{"formula": "MgAgCuIn", "sg": "F-43m, No. 216", "xc": "LDA", "density of states within about 0.2 eV of the Fermi level [states/eV per atom]": 0.200, "mean Fermi velocity [10⁵ m/s]": 13.82}
{"formula": "Cd4HgTe5", "sg": "Imm2", "xc": "Stillinger-Weber (force field)", "remark": "without LO-TO splitting", "top optical phonon [cm-1]": 202}
{"formula": "ScGa2AlN4", "sg": "Cmmm, No. 65", "case": "under biaxial strain of +2% in the (010) plane", "xc": "PET-MAD-S 1.6 (machine-learned potential)", "energy relative to the unstrained cell [meV/atom]": 9.246, "mean in-plane stress, positive in tension [GPa]": 7.444}
{"formula": "chalcopyrite-type CuPN2", "case": "uniaxial [001] strain of -3.6%", "xc": "r2SCAN", "mean transverse strain [%]": 1.456}
{"formula": "LiSc2BiO6", "sg": "R3, No. 146", "xc": "WC", "energy of formation [eV/atom]": -2.43}
{"formula": "Cd4Hg2STe5", "sg": "P3m1, No. 156", "case": "under biaxial strain of -2% in the (0001) plane", "xc": "TM", "volume [Å³/atom]": 32.3}
{"formula": "CsK2H2F", "sg": "Immm, No. 71", "xc": "PBEsol", "mean electronic relative permittivity": 2.646, "long-wavelength refractive index (mean over directions)": 1.627}
{"formula": "Ga3AlN2P2", "sg": "Cmm2, No. 35", "xc": "optB88-vdW", "computed band gap [eV]": 0.00}
{"formula": "GaAl2N3", "sg": "Cc", "xc": "HSE06", "computed band gap [eV]": 4.59, "observed": "GaAl2N3 (alloy, P63mc): band gap = 4.87 eV (film, optical transmittance and reflectance)"}
{"formula": "Hf2S (dihafnium sulfide)", "sg": "P6_3/mmc, No. 194", "case": "under biaxial strain of -1.2% in the (10-10) plane", "xc": "HSE06", "remark": "doubtful", "density of states within about 0.2 eV of the Fermi level [states/eV per atom]": 0.303}
{"formula": "LiLa2AgO2Se2", "sg": "P-4m2, No. 115", "xc": "r2SCAN", "computed smallest direct gap [eV]": 2.498}
{"formula": "Mg3Hf4Zr2", "sg": "P-1, No. 2", "case": "1 GPa", "xc": "PET-MAD-S 1.6 (machine-learned potential)", "lowest optical phonon at the zone centre (negative if imaginary) [cm⁻¹]": 74.93}
{"formula": "GaAlBP3", "sg": "C222_1, No. 20", "xc": "DD-RSH-CAM", "computed band gap [eV]": 1.87}
{"formula": "MgAgVO4", "sg": "I-4", "xc": "PBEsol", "mean electron mass [m_e]": 1.28}
{"formula": "fluorite-type cobalt disilicide", "sg": "Fm-3m, No. 225", "xc": "r2SCAN", "volume [Å³/atom]": 12.5, "observed": "volume = 12.87 Å³/atom (diffraction)"}
{"formula": "CdIn2Te4 (cadmium indium telluride)", "sg": "I4/m, No. 87", "xc": "PBEsol+D3(BJ)", "remark": "without LO-TO splitting", "top optical phonon [cm-1]": 202, "observed": "CdIn2Te4 (I-42m): highest zone-centre phonon = 169 cm⁻¹ (infrared reflectivity)"}
{"formula": "SrPdIn", "sg": "P-6m2", "xc": "vdW-DF3-opt1", "remark": "doubtful: it includes the strain energy of another functional's geometry", "energy of formation [eV/atom]": -0.59}
{"formula": "ZrO2 (zirconium oxide)", "sg": "P4_2/nmc, No. 137", "case": "under uniaxial strain of +2% in the [001] direction, other dimensions fixed", "xc": "PBEsol", "energy relative to the unstrained cell [meV/atom]": 3.938, "uniaxial stress, positive in tension [GPa]": 5.497}
{"formula": "Hf2AlC", "sg": "C2/m, No. 12", "xc": "HISS", "volume [Å³/atom]": 16.5}
{"formula": "Ti4InGeN2", "sg": "P-6m2, No. 187", "xc": "HSE06", "computed band gap [eV]": 0.00}
{"formula": "NiPtAl2", "sg": "I-4m2, No. 119", "xc": "r2SCAN", "density [g/cm³]": 9.674, "mean distance to the nearest neighbour [Å]": 2.557, "lattice constant a [Å]": 3.616, "lattice constant c [Å]": 8.081, "mean distance from the Pt site to its 12 nearest neighbours [Å]": 2.660}
{"formula": "Ti4AlSiC2", "sg": "P-6m2", "xc": "LDA", "density of states within about 0.2 eV of the Fermi level [states/eV per atom]": 0.401}
{"formula": "Ti2NbTe2", "sg": "I4/mmm, No. 139", "xc": "HSE06+D3(BJ)", "volume [Å³/atom]": 19.7}
{"formula": "Mg2ScCu", "sg": "F-43m, No. 216", "case": "with the lattice vectors of Mg2ScPd", "xc": "PBEsol", "phonon-limited resistivity at 300 K [μΩ cm]": 22.6}